With MACE-MPA-0 (machine-learned potential), we obtain for MnCo3 in Pmmm a formation energy of 0.04 eV per atom. With EAM (force field), we obtain for Pd5CoFe2 in P4/mmm a lowest optical phonon at the zone centre (negative if imaginary) of 82.17 cm⁻¹. Calculations on Sn2Pt2YGd in R3m (on the lattice of GdYPt2Bi2) with DFT-PBEsol yield a mean distance to the nearest neighbour of 2.873 Å and a mean distance from the Sn site to its 4 nearest neighbours of 2.887 Å. Calculations on InAl2Sb3 in Cm (Cm order with 50% unlike pairs) with rSCAN (remark: doubtful: it includes the strain energy of another functional's geometry) yield a formation energy of -0.25 eV per atom. With DFT-r2SCAN, we obtain for SiSCl2 in C2/m a density of states within about 0.2 eV of the Fermi level of 0.187 states/eV per atom. Calculations on Ga7P2As5 in R3m with GFN1-xTB (tight binding) yield a shear modulus (Hill average) of 32.32 GPa, a Young's modulus (Hill average) of 82.12 GPa, an elastic constant C11 of 107.9 GPa, an elastic constant C12 of 38.56 GPa, an elastic constant C13 of 32.11 GPa and an elastic constant C33 of 115.0 GPa. Calculations on SnTiBa2O6 in P4/mmm (-0.8% biaxial strain in the (100) plane) with DFT-PBEsol yield an energy relative to the unstrained cell of 1.982 meV/atom and a mean in-plane stress, positive in tension of -2.753 GPa. Calculations on PbNi4BaSi2 in P-6m2 (on the lattice of CaNi4PbSi2) with DFT-PBEsol yield a mean distance to the nearest neighbour of 2.438 Å and a mean distance from the Ba site to its 14 nearest neighbours of 3.225 Å. With RPBE, we obtain for a two-dimensional crystal of BiSb3S6 (remark: doubtful: it relaxed to a cell whose proportions differ from the given one's by over 8%) an ionization potential of 6.12 eV. With DFT (LDA), we obtain for CaI2 in Pnnm a mean electron effective mass of 0.58 electron masses. Calculations on TiTaN in Cmmm with PET-OMat-S (machine-learned potential) yield a lowest optical phonon at the zone centre (negative if imaginary) of 67.65 cm⁻¹. Calculations on Li2CaSiO4 in P3121 with MACE-MPA-0 (machine-learned potential) yield a lowest optical phonon at the zone centre (negative if imaginary) of 97.83 cm⁻¹. With GFN1-xTB (tight binding), we obtain for AlGa2As3 in P3m1 (-2.4% biaxial strain in the (10-10) plane) (remark: without LO-TO splitting) a highest zone-center phonon frequency of 348 cm⁻¹. Calculations on Cd6S2SeTe3 in Cm (+2% biaxial strain in the (001) plane, other dimensions held) with PBE+D3 yield a computed band gap of 0.56 eV. Calculations on trigonal Te in P3_121 with DFT-PBEsol (remark: doubtful) yield an elastic constant C44 of 45.60 GPa, a Poisson's ratio (Hill average) of 0.235, a longitudinal speed of sound in a polycrystal of 3.205 km/s, a transverse speed of sound in a polycrystal of 1.885 km/s and an elastic Debye temperature of 195.9 K. Experimentally, it has a C44 of 31.4 GPa (trigonal, single crystal), a Poisson's ratio of 0.33 (hexagonal), a longitudinal speed of sound of 2610 m/s (hexagonal, 293 K), a transverse speed of sound of 1.41 km/s (polycrystal, 98% dense, ultrasonic pulse-echo) and a Debye temperature of 153 K (trigonal). Calculations on a two-dimensional crystal of HfSSe (+1.6% uniaxial strain along a shortest lattice vector) with DFT (LDA) yield an electron affinity of 5.30 eV.